* TiPtTe4 (P2/m, #10), P = 1.5 GPa: r2SCAN+D3(BJ) atomic volume 25.9 Å^3/atom
* Bi2In2Te3S3 (Pm): PET-MAD-S 1.6+D3(BJ) (machine-learned potential) atomic volume 28.6 Å^3/atom
* BaYCu2Pb2 (P-3m1, #164): AM05 atomic volume 25.7 Å^3/atom
* Ti5WCu4 (P4/mmm, #123): PBEsol atomic volume 14.4 Å^3/atom
* TaCo2Al5 (I4/mmm, #139), P = 6 GPa: EAM (force field) (remark: doubtful: it relaxed to a cell whose proportions differ from the given one's by over 8%) atomic volume 14.5 Å^3/atom
* IrNiCu3Al5 (P4mm, #99): PBEsol atomic volume 12.7 Å^3/atom
* Hf2Se3 (C2/m, #12): mBEEF atomic volume 22.3 Å^3/atom
* Ge3Si2C3 (Fmm2, #42): r2SCAN atomic volume 13.4 Å^3/atom
* Mo4CoRh (F-43m, #216): MS-B86bl atomic volume 15.5 Å^3/atom
* SbNiF6 (R-3, #148): TM atomic volume 12.9 Å^3/atom
* La2Cu2Au3 (C2/m): r2SCAN atomic volume 20.9 Å^3/atom
* Pd2Sn3 (P63/mmc, #194), biaxially strained by -1.5% in the (10-10) plane: r2SCAN+D3(BJ) atomic volume 20.9 Å^3/atom
* Y2Ga2Se (R-3m): r2SCAN atomic volume 22.3 Å^3/atom
* AgSe (I4/m, #87), uniaxial strain ∥ [001]: +1.2%: PBEsol atomic volume 23.9 Å^3/atom
* Nb5Ni2 (I4/mmm, #139): r2SCAN atomic volume 15.9 Å^3/atom
* Zr5Te4 (I4/m), +3% uniaxial strain along [100]: r2SCAN atomic volume 25.7 Å^3/atom [measured: unstrained Zr5Te4 (I4/m): volume = 24.74 Å³/atom (293 K, diffraction)]
* YNi4B (P6/mmm, #191), biaxially strained by -0.5% in the (0001) plane: SevenNet-l3i5 (machine-learned potential) atomic volume 12.4 Å^3/atom
* In5AlP3Sb3 (Amm2, #38), uniaxial strain ∥ [010]: +2.4%: HSE06 atomic volume 24.3 Å^3/atom
* NbCo2Si (Fm-3m, #225): PBEsol atomic volume 12.2 Å^3/atom
* YTaN2O (P4mm, #99), P = 5 GPa: HSE06 atomic volume 13.0 Å^3/atom
* Ta2IrAl5 (C2/m), +3.6% uniaxial strain along [010]: r2SCAN atomic volume 16.0 Å^3/atom
* ZrCrSb (Pnma): r2SCAN atomic volume 20.0 Å^3/atom
* TaMoAsP (Imm2, #44), uniaxial strain ∥ [100]: +1.5%: PET-OMat-S (machine-learned potential) atomic volume 16.2 Å^3/atom
* Ru3CoNiCu5 (P4mm, #99), P = 8 GPa: PBEsol atomic volume 11.5 Å^3/atom